Simulation summary

crystal & space group & system & method & remark & cell volume per atom [A^3/atom] & measured \\
\hline
MnS & P6$_{3}$/mmc & at 7.5 GPa & DFT (PBEsol) & - & 12 & MnS (F-43m) at ambient pressure: volume 21.95 Å³/atom (diffraction) \\
AlScIn$_{2}$N$_{4}$ & Pm & +1% biaxial strain in the (100) plane & DFT (PBEsol) & - & 14 & - \\
Ti$_{2}$PbBaO$_{6}$ & Pmm2 & +1.5% biaxial strain in the (100) plane & AM05 & doubtful: it relaxed to a cell whose proportions differ from the given one's by over 8% & 13 & - \\
Sn$_{4}$S$_{5}$Se$_{3}$ & Cm & Cm order with 50% unlike pairs & PBE+D3(BJ) & - & 24 & - \\
AlCu$_{3}$Pd$_{3}$Fe & P$\bar{4}$m2 & +1.6% biaxial strain in the (001) plane & PET-OMat-S (machine-learned potential) & - & 14 & - \\
Ti & Im-3m & - & AM05 & - & 17 & volume 17.68 Å³/atom (298 K, diffraction) \\
GeScBiTe$_{4}$ & I$\bar{4}$m2 & +2% uniaxial strain along [001] & DFT (PBEsol) & - & 31 & - \\
wolframite-type NbScO$_{4}$ & - & +1% biaxial strain in the (001) plane & DFT (PBEsol) & - & 12 & - \\
B$_{6}$P$_{5}$N & Cm & - & PET-OMAD-S+D3(BJ) (machine-learned potential) & - & 10 & - \\
Pt$_{2}$SrAs$_{2}$ & P4/nmm & - & PET-MAD-S 1.6 (machine-learned potential) & - & 20 & - \\
V$_{2}$Te$_{3}$ & P$\bar{3}$1c & - & DFT (PBEsol) & - & 23 & - \\
ZnHgSSe & Pmm2 & - & Stillinger-Weber (force field) & - & 24 & - \\
Zn5S3Se2 & R3m & - & Stillinger-Weber (force field) & - & 21 & - \\
δ′-NbN & P6$_{3}$/mmc & -0.5% biaxial strain in the (0001) plane & DFT (PBEsol) & - & 10 & unstrained NbN (P63/mmc): volume 10.55 Å³/atom (diffraction) \\
Al$_{4}$PN$_{2}$Sb & Pmm2 & - & PET-OMat-S (machine-learned potential) & - & 16 & - \\
SnGe & Imm2 & - & DFT-LDA & - & 27 & - \\
Al$_{8}$NiTiPt$_{2}$Co$_{4}$ & Imm2 & +3% biaxial strain in the (001) plane & DFT (PBE) & - & 14 & - \\
Zn$_{3}$Se$_{2}$Te & P$\bar{3}$m1 & - & WC & - & 20 & - \\
Ag$_{2}$LiGe & Fm$\bar{3}$m & - & DFT (r2SCAN) & - & 16 & volume 15.82 Å³/atom (diffraction) \\
Be$_{2}$KBO$_{3}$F$_{2}$ & R32 & started as R32 & PBE+D3 & - & 12 & volume 11.78 Å³/atom (diffraction) \\
PbAlCr$_{4}$C$_{2}$ & P$\bar{6}$m2 & - & DFT (PBEsol) & - & 12 & - \\
InGa5P6 & Cm & - & PET-MAD-S 1.6 (machine-learned potential) & - & 21 & - \\
cubic TiBaO$_{3}$ & Pm$\bar{3}$m & -0.8% biaxial strain in the (001) plane & DFT (PBE) & - & 13 & unstrained TiBaO3 (Pm-3m): volume 12.86 Å³/atom (diffraction) \\
TaPb$_{2}$ScO$_{6}$ & Pmm2 & +2% biaxial strain in the (001) plane & CHGNet 0.3.0 (machine-learned potential) & - & 14 & - \\
Sn$_{5}$C$_{4}$Ge & R3m & - & DFT (r2SCAN) & - & 18 & - \\
AlCuNiTi & P4mm & - & DFT (PBE) & - & 13 & - \\
TiCoF$_{6}$ & Fm$\bar{3}$m & -1.5% biaxial strain in the (001) plane & MACE-MPA-0 (machine-learned potential) & not the ground state & 15 & - \\
Al4As3PO16 & I-4 & - & DFT (PBE) & - & 17 & - \\
MgZn2Te3 & Imm2 & - & DFT-LDA & - & 29 & - \\
h-BN & P63/mmc & +1% uniaxial strain along [11-20] & DFT-LDA & - & 9 & unstrained BN (P63/mmc): volume 9.04 Å³/atom (diffraction) \\
Cu$_{6}$Pt & R$\bar{3}$m & at 2.5 GPa & PET-OMAD-S (machine-learned potential) & - & 12 & - \\
TiHfO$_{4}$ & I$\bar{4}$m2 & +2% uniaxial strain along [001] & DFT (PBE) & - & 13 & - \\